We ran SevenNet-0 (machine-learned potential) on N substituting for C (site 6 of 6) in SnSi5C6 (P3m1) (1 in 24) and found that its substitution energy is -2.66 eV.
We ran PET-OMat-S (machine-learned potential) on EuGe3SiSr (Imm2) and found that its volume is 24.3 Å³/atom.
When CdNiSe2 (R3m) is calculated with PET-OMat-S (machine-learned potential), the shear modulus (Hill average) is 8.28 GPa, the Young's modulus (Hill average) is 23.66 GPa, the elastic constant C11 is 73.06 GPa, the elastic constant C12 is 48.27 GPa, the elastic constant C13 is 43.96 GPa and the elastic constant C33 is 81.49 GPa.
We ran r2SCAN on Pb4SnS3Te2 (I4mm) and found that its formation energy is -0.52 eV/atom.
When Cu3NiZn4 (I4/mmm) is calculated with LDA, the volume is 11.5 Å³/atom.
When Au substituting for Ni in NiO (R-3m) (1/14 substitution) is calculated with LAK, the computed widest gap near the Fermi level is 1.288 eV and the computed gap between filled and empty levels is 0.000 eV. As measured, undoped NiO (R-3m) has a band gap of 4.0 eV (powder, O K-edge x-ray emission and absorption).
We ran PBE+D3(BJ) on MgO2Pb (100) (P4/nmm) (4.0 Å slab) and found that its ionization energy is 4.60 eV.
When a two-dimensional structure of As2Se3 (C2/m) (thickness 1 layer) is calculated with MACE-MPA-0+D3(BJ) (machine-learned potential), the formation energy is -0.05 eV/atom.